Computed values

Al5BP6 [Cm]
functional: HSE06@PBE
calculated smallest direct gap: 2.254 eV

orthorhombic Mn-Fe-Pt-Pd compound MnFe2PtPd8 [No. 25], fixed MnFe2PtNi8 cell
functional: DFT (PBEsol)
density of states within about 0.4 eV of the Fermi level: 0.914 states/eV per atom
spin polarisation near the Fermi level: -15.86 %
largest spin moment on one atom: 3.258 μB

Mo6Fe7Co4C5 [C2/m]
functional: DFT (PBE)
formation energy: -0.01 eV/atom

ZrSnSe4 (zirconium tin selenide), sheet
functional: DFT (PBE)
density of states within about 0.2 eV of the Fermi level: 0.208 states/eV per atom

hexagonal Pt-Au compound PtAu [No. 187]
functional: DFT (PBEsol)
density of states within about 0.2 eV of the Fermi level: 0.537 states/eV per atom
mean Fermi velocity: 6.547 10⁵ m/s
shear modulus (Hill average): 58.83 GPa
Young's modulus (Hill average): 162.7 GPa
energy relative to the CuPt type structure: 24.56 meV/atom
Poisson's ratio (Hill average): 0.383

cubic K2SeBr6 [No. 225]
functional: DFT (PBE)
volume: 33.8 Å³/atom
measured: volume 30.91 Å³/atom (diffraction)

trigonal Sn3S2Se4 [No. 156], +0.75% [1-100] uniaxial strain
functional: PBE+D3(BJ)
hole mass (harmonic mean over directions): 0.715 m_e
energy relative to the unstrained cell: 0.399 meV/atom
uniaxial stress, positive in tension: 0.713 GPa

Co2As [P4/nmm]
functional: r²SCAN+rVV10
density of states within about 0.2 eV of the Fermi level: 0.639 states/eV per atom
spin polarisation near the Fermi level: -45.44 %
largest spin moment on one atom: 1.541 μB

monoclinic PtNiGeSi [No. 6], -1% (100) biaxial strain
functional: DFT (PBEsol)
remark: doubtful
energy relative to the unstrained cell: 2.396 meV/atom

tetragonal Ti-Ta-Ru-Al compound TiTaRuAl [No. 99]
functional: DFT (PBE)
volume: 16.1 Å³/atom

pyrochlore Y2Ge2O7 [Fd-3m], +2.4% uniaxial strain along [111], other dimensions held
functional: DFT (r2SCAN)
mean distance to the nearest neighbour: 1.987 Å
shortest distance from Ge to its first shell of neighbours: 1.913 Å
longest distance from Ge to its first shell of neighbours: 1.953 Å

In2GaAlP2As2 [Pm], +3.6% biaxial strain in the (010) plane
functional: DFT (PBE)
lattice constant a: 7.019 Å
lattice constant b: 4.033 Å
lattice constant c: 7.409 Å
density: 4.261 g/cm³
mean distance to the nearest neighbour: 2.509 Å
shortest distance from As to its first shell of neighbours: 2.507 Å

trigonal Ba3Si6N2O12 [No. 147], +2% [1-100] uniaxial strain
functional: DFT (PBEsol)
remark: doubtful
hole mass (harmonic mean over directions): 1.841 m_e

AgAu2Ga [F-43m]
functional: DFT (PBE)
remark: doubtful: it includes the strain energy of another functional's geometry
formation energy: -0.03 eV/atom

rhombohedral TaVC2 (tantalum vanadium carbide) [No. 166]
functional: revPBE
density of states within about 0.2 eV of the Fermi level: 0.418 states/eV per atom
mean Fermi velocity: 4.829 10⁵ m/s

Mn3AlC [Pm-3m]
functional: TPSS
density of states within about 0.2 eV of the Fermi level: 1.024 states/eV per atom
spin polarisation near the Fermi level: -44.87 %
largest spin moment on one atom: 2.249 μB
measured: ordered moment 1.25 μB (perovskite type, for Mn)

hexagonal Pd6GeSi2 [No. 189], +3% (0001) biaxial strain
functional: DFT (PBEsol)
calculated band gap: 0.00 eV

cubic Zn3Sb2 (zinc antimonide) [No. 224], at 4.5 GPa
functional: DFT (r2SCAN)
lattice constant a: 6.132 Å
density: 6.333 g/cm³
mean distance to the nearest neighbour: 2.655 Å
shortest distance from Sb to its first shell of neighbours: 2.655 Å
longest distance from Sb to its first shell of neighbours: 2.655 Å
change in volume: -6.915 %
measured: Zn3Sb2 (orthorhombic) at ambient pressure: density 6.33 g/cm³

Ti2NbVN4 [R3m], +3% biaxial strain in the (10-10) plane
functional: DFT (PBEsol)
strain normal to the (10-10) plane: -2.247 %

Sn4SeS7, sheet
functional: DFT (r2SCAN)
remark: doubtful
electron affinity: 5.09 eV

chalcopyrite LiInSe2 [No. 122]
functional: DFT (PBEsol)
density: 4.492 g/cm³
mean distance to the nearest neighbour: 2.545 Å
lattice constant a: 5.950 Å
lattice constant c: 11.68 Å
mean distance from the Li site to its 4 nearest neighbours: 2.529 Å
measured: a = 5.807, c = 11.81 Å (powder); LiInSe2 (orthorhombic, Pna21): density 4.47 g/cm³

Ti3TaSi2Ge2 [Pmmm]
functional: DFT (r2SCAN)
volume: 15.6 Å³/atom

tetragonal Pb2HfTiO6 (lead hafnium titanium oxide) [No. 123]
functional: DFT (PBE)
hole mass (harmonic mean over directions): 0.415 m_e

tetragonal Ga2AlP2As [No. 119]
functional: GFN1-xTB (tight binding)
volume: 22.4 Å³/atom